First-principles data

Al2 La1 O6 Y1 in Imm2, No. 44 (at 12 GPa) was studied in r²SCAN, where its computed band gap equals 4.6 eV.
Within GGA-PBEsol, Cu1 Ni1 Zr4 in I422, No. 97 is found to have a cell volume per atom of 18 Å³ per atom.
Cu1 Ga1 O1 Te1 in P4/nmm, No. 129 was studied in r²SCAN, where its cell volume per atom equals 17 Å³ per atom.
Al2 Co3 Mn1 in P4/mmm, No. 123 was studied in SevenNet-l3i5 (machine-learned potential), where its single-crystal elastic constant C44 equals 102.0 GPa, its VRH Poisson's ratio equals 0.356, its polycrystalline longitudinal sound velocity equals 6.772 km s⁻¹, its vt (polycrystal) equals 3.203 km s⁻¹ and its θD from the mean sound velocity equals 474.6 K.
S1 Sn1 in Pm-3m, No. 221 was studied in rSCAN, where its computed band gap equals 0.0 eV. In the lab, S1 Sn1 (orthorhombic layered, Pnma) shows a band gap of 1.15 eV (80 K, optical absorption).
Within r²SCAN, Fe3Al in Fm-3m (-2% biaxial strain in the (111) plane) (remark: doubtful) is found to have an orbital magnetic moment of the most magnetic element of 0.051 μ_B, a total energy per atom referenced to zero strain of 9.295 meV atom⁻¹ and an average in-plane stress (tensile positive) of -6.738 GPa.
Within GGA-PBEsol, Cu2AlIn5P4S4 in I-42m (remark: doubtful: the gap is so narrow that the bands may be inverted) is found to have a directionally averaged hole effective mass (harmonic mean) of 0.218 mₑ.
Within evGW0@r2SCAN, ordered In0.5Al0.5As in P3m1, No. 156 is found to have a computed band gap of 1.6 eV.
Within GGA-PBEsol, Rb2BaZn2S4 in C2/m is found to have a B0 of 23 GPa.
Co4 Pd3 Ru1 in Cm, No. 8 was studied in PET-OMat-S (machine-learned potential), where its formation energy from the elements equals 0.1 eV/atom.
La2AgAuIn4 in Amm2 was studied in r2SCAN+rVV10+SOC, where its cell volume per atom equals 24 Å³ per atom.
Within GGA-PBEsol, PbGe2SSe2 in Imm2 is found to have a directionally averaged hole effective mass (harmonic mean) of 0.203 mₑ.